Computed values

Task: estimate the r²SCAN result for Mn3Fe (P21/m).
Answer: atomic volume 13.1 A^3/atom

Task: estimate the r²SCAN+rVV10 result for Cl5 Na1 Tl1 Y1 (C2/c, monoclinic).
Answer: atomic volume 29.6 A^3/atom

Task: estimate the r²SCAN result for As1 C1 Nb3 (Cmcm, orthorhombic).
Answer: atomic volume 14.8 A^3/atom

Q: What does r²SCAN+rVV10 give for CsPuGeSe4 (P-1)?
A: The atomic volume is 31.1 A^3/atom.

Task: estimate the r²SCAN result for Na3 Se10 V5 (P1, triclinic).
Answer: atomic volume 22.4 A^3/atom

Q: What does r²SCAN give for PuHfO3 (Pnma)?
A: The atomic volume is 13.5 A^3/atom.

Q: What does r²SCAN give for Ga2 Y1 (P6/mmm, hexagonal)?
A: The atomic volume is 20.8 A^3/atom.
When it is measured, the volume is 21.05 Å³/atom (diffraction).

Q: What does r²SCAN give for Ag1 Au2 F8 K1 (I-4, tetragonal)?
A: The atomic volume is 15.1 A^3/atom.